When rutile GeO2 (P42/mnm) (+2.4% uniaxial strain along [110]) is calculated with PBEsol+D3(BJ), the calculated band gap is 1.32 eV. Experiment gives unstrained GeO2 (rutile, P42/mnm) a band gap of 4.68 eV (10 K, optical absorption).
When C5GeSi4 (Imm2) is calculated with DD-r2SCANH, the calculated band gap is 2.52 eV.